Computed values

Tl6SeI4 (space group P4/mnc) by vdW-DF-cx → V/N 35.9 Å3/atom; vs measured: volume 37.04 Å³/atom (diffraction)
LaNi (space group Cmcm) by rev-vdW-DF2 → V/N 22.4 Å3/atom
Ba6BiB3S12 (space group P2_1/c) by r2SCAN+rVV10 → V/N 25.4 Å3/atom; vs measured: volume 25.68 Å³/atom (293 K, diffraction)
LaVI5O16 (space group P2_1/c) by DFT-LDA → V/N 14.1 Å3/atom; vs measured: volume 15.52 Å³/atom (293 K, diffraction)
Na2MoO4 (space group Fd-3m) by BLYP → V/N 14.3 Å3/atom; vs measured: volume 13.50 Å³/atom (298 K, diffraction)
orthorhombic GeS2 (space group Fdd2) by rVV10 → V/N 25.9 Å3/atom; vs measured: volume 24.82 Å³/atom (diffraction)
cubic GaP by r2SCAN+D4 → V/N 20.0 Å3/atom; vs measured: volume 20.24 Å³/atom (diffraction)
CsTbCdSe3 (space group Cmcm) by PBE+D3 → V/N 31.0 Å3/atom; vs measured: volume 31.23 Å³/atom (153 K, diffraction)